PBE+U run on RbGdCdSe3 [Cmcm] finished: unit-cell parameter a = 4.324 Å, cell length b = 15.69 Å, lattice parameter c = 11.29 Å
MACE-MPA-0+D3(BJ) (machine-learned potential) run on ordered InSe₀.₅S₀.₅ [No. 160] finished: formation energy from the elements = -0.55 eV/atom
PBE run on MnGe3S2Se2 [Imm2] finished: largest local magnetic moment (spin contribution) = 4.215 μB
LAK run on FeB-type HfSi, uniaxial strain ε = +1% along [100] finished: near-Fermi-level density of states (DOS, window half-width ≈ 0.2 eV) = 0.199 states/eV per atom
HSEsol run on ordered VS₁.₅Se₀.₅, two-dimensional crystal, +4% equibiaxial in-plane strain finished: total magnetic moment per atom = 0.33 Bohr magnetons per atom
PBE run on Cd₂Mn₂SeTe₃ [No. 156] finished: mean atomic volume = 25.6 Å^3/atom
r2SCAN run on LiPtGaCl₆ [No. 163] finished: ρ_calc = 4.449 g/cm³, mean nearest-neighbour distance = 2.418 Å, unit-cell parameter a = 6.133 Å, lattice parameter c = 11.10 Å, mean distance d_avg of the 6 nearest atoms from the Pt site = 2.510 Å
HSE06 run on ordered Zr₀.₅Ti₀.₅S₂ [No. 164], +2% (0001) biaxial strain (remark: doubtful: the step to a band edge, which was taken from another method's bands, may not hold here) finished: calculated band gap Eg = 0.85 eV
PBE run on HfZrTi₂O₈ [No. 21], +1.6% axial strain along [001] at fixed cross-section (remark: doubtful) finished: hole conductivity effective mass (directional harmonic mean) = 2.616 mₑ
PBE run on NaAlO₂ [No. 160], under an applied pressure of 4.5 GPa finished: mean atomic volume = 10.3 Å^3/atom
rVV10 run on ordered W₀.₅Mo₀.₅S₂ [No. 187] finished: mean atomic volume = 18.6 Å^3/atom
PET-OMAD-S (machine-learned potential) run on GeSi3 [Pmm2] finished: mean atomic volume = 20.6 Å^3/atom
PBEsol run on Li₂SO₄ [No. 63] (remark: without LO-TO splitting) finished: ω_max(Γ) = 1154 cm-1; vs lab value: Li2SO4 (P21/c): highest zone-centre phonon = 1194 cm⁻¹ (Raman)
PBE run on NbNiSi [P4/nmm] finished: near-Fermi-level density of states (DOS, window half-width ≈ 0.4 eV) = 0.778 states/eV per atom, configurational energy (F4̄3m ordering taken as zero) = 314.8 meV/atom
MACE-MPA-0 (machine-learned potential) run on LaYO3 [P-3m1], +1.2% biaxial strain in the (0001) plane finished: E_strain = 3.018 meV/atom, average in-plane stress (tensile positive) = 2.612 GPa
PBE run on CeNiSn [P63/mmc] finished: mean atomic volume = 23.0 Å^3/atom; vs lab value: CeNiSn (Pnma): volume = 21.77 Å³/atom (diffraction)
PBE+D3(BJ) run on HfZrTiSe₆ [No. 146] finished: formation energy from the elements = -1.25 eV/atom
PBEsol run on TiRu₂Al [No. 225], same cell size and shape as TiNi₂Al finished: incompressibility = 344 GPa
LDA run on rutile SnO₂ [No. 136], -0.75% (110) biaxial strain finished: mean atomic volume = 12.0 Å^3/atom; vs lab value: unstrained SnO2 (P42/mnm): volume = 11.92 Å³/atom (diffraction)
optB88-vdW run on TaMo₃S₆Se₂ [No. 6] finished: calculated band gap Eg = 0.00 eV
PBEsol run on BeSeO₄ [No. 82] finished: mean atomic volume = 13.1 Å^3/atom
SevenNet-0 (machine-learned potential) run on Fe₂Co₃Ni₃ [No. 99] finished: formation energy from the elements = -0.02 eV/atom
non-SCC DFTB (tight binding) run on SiO₂ [No. 9], uniaxial strain ε = -3% along [100] finished: mean atomic volume = 14.2 Å^3/atom; vs lab value: unstrained SiO2 (Cc): volume = 14.74 Å³/atom (diffraction)
PBEsol run on Mg₂GeSiN₄ [No. 82], under an applied pressure of 5 GPa finished: low-frequency dielectric constant = 8.8
PBE run on RbLiTa₂O₆ [No. 25] (remark: doubtful) finished: hole conductivity effective mass (directional harmonic mean) = 1.812 mₑ
HSE06@PBE run on LuNbP₂I₂ [No. 6], +1.5% (100) biaxial strain finished: calculated band gap Eg = 1.86 eV
r2SCAN run on In₃GaAlAs₅ [No. 160] finished: mean atomic volume = 26.2 Å^3/atom
PBEsol run on Cu₃Mg₂CdSb₄ [No. 111], under an applied pressure of 4 GPa finished: mean atomic volume = 22.6 Å^3/atom
LDA run on alpha-Sn2P2O7 [P21/c], -1% biaxial strain in the (001) plane finished: mean atomic volume = 14.1 Å^3/atom; vs lab value: unstrained Sn2P2O7 (P-1): volume = 15.01 Å³/atom (93 K, diffraction)
PBE+U run on Na₂Li₄Cr₂O₇ [No. 5] finished: mean atomic volume = 9.9 Å^3/atom
HSE06@PBE run on NaLiGa2Se4 [C2221], on the lattice of NaLiAl2Se4 finished: calculated minimum vertical band gap = 2.852 eV
r2SCAN run on MgCoGeO₄ [No. 62] finished: total magnetic moment per atom = 0.00 Bohr magnetons per atom